Computed values

When NaCa2Nb3O10 (sodium calcium niobium oxide) [P4/mmm] is calculated with DFT (PBE), the E_f is -2.70 eV per atom. We ran DFT (PBE) on GeSiO4 [P2_1] (+1.5% shear strain between [001] and [010]) and found that its mean nearest-neighbor separation is 1.673 Å, its min. Ge–1NN distance is 1.753 Å and its distance from germanium to the furthest atom in its first coordination sphere is 1.770 Å. We ran LAK on CuSbS2O8 [Pm] (-2.4% biaxial strain in the (001) plane) and found that its calculated direct gap E_g,dir is 0.491 eV. When NiAs-type ScTe (+1% biaxial strain in the (0001) plane) is calculated with DFT (PBE), the calculated energy gap is 0.00 eV. When Sr2TiZrO6 (strontium titanium zirconium oxide) [P4/mmm] (at 6 GPa) is calculated with DFT (PBE), the calculated direct gap E_g,dir is 2.163 eV. We ran DFT (PBEsol) on zinc-blende HgSe [F-43m] (+1.2% biaxial strain in the (111) plane) and found that its lowest zone-center optical phonon frequency (negative if imaginary) is 123.1 1/cm. When 6H-GeC (started as P63mc (form 1)) is calculated with DFT (PBEsol), the modulus of rigidity (Hill average) is 152.3 GPa, the Young's modulus (Voigt–Reuss–Hill average) is 358.8 GPa, the energy difference ΔE with respect to the P3m1 phase is -0.85 meV per atom, the Hill-averaged Poisson ratio is 0.178 and the Vickers hardness predicted by an empirical model is 23.00 GPa. We ran PET-OMat-S (machine-learned potential) on intermetallic ErV [P-6m2] (remark: doubtful: it relaxed to a cell whose proportions differ from the given one's by over 8%; without LO-TO splitting) and found that its top zone-centre optical mode is 155 1/cm. When NbTiS4 (niobium titanium sulfide) [P-6m2] is calculated with GFN1-xTB (tight binding), the cell volume per atom is 16.4 A^3/atom. We ran DFT (PBE) on WTeO6 [Fm-3m] and found that its cell volume per atom is 14.2 A^3/atom. We ran PBE0@PBE on Cd2SnMgO4 (cadmium tin magnesium oxide) [Pmm2] and found that its calculated energy gap is 2.19 eV. When InGaAlSb3 (indium gallium aluminum antimonide) [P3m1] is calculated with DFT (PBE), the E_f is -0.13 eV per atom. We ran SevenNet-l3i5 (machine-learned potential) on GaYN2 (gallium yttrium nitride) [Pmc2_1] and found that its modulus of rigidity (Hill average) is 32.27 GPa, its Young's modulus (Voigt–Reuss–Hill average) is 89.50 GPa, its Hill-averaged Poisson ratio is 0.387, its longitudinal wave velocity of the polycrystalline aggregate is 5.795 km s⁻¹, its transverse elastic wave velocity in the polycrystal is 2.489 km s⁻¹ and its Θ_D (elastic) is 340.5 K. We ran DFT (PBEsol) on Ta3Ge4Si2 [C2] (+0.75% shear strain between [010] and [001]) and found that its near-Fermi-level density of states (DOS, window half-width ≈ 0.2 eV) is 0.393 states/eV per atom, its strain energy per atom is 0.331 meV per atom and its shear stress τ is 0.907 GPa. We ran DFT (PBEsol) on In2Ga3AlN6 (indium gallium aluminum nitride) [P3m1] and found that its elastic constant C13 is 96.33 GPa, its elastic constant C33 is 337.8 GPa, its elastic constant C44 is 64.28 GPa, its Hill-averaged Poisson ratio is 0.293, its Vickers hardness predicted by an empirical model is 12.10 GPa and its longitudinal wave velocity of the polycrystalline aggregate is 6.714 km s⁻¹. In experiments on Ba3PbO (Pm-3m), the volume is 32.54 Å³/atom (diffraction). We ran PET-MAD-S 1.6 (machine-learned potential) on inverse perovskite Ba3PbO [Pm-3m] and found that its cell volume per atom is 32.9 A^3/atom.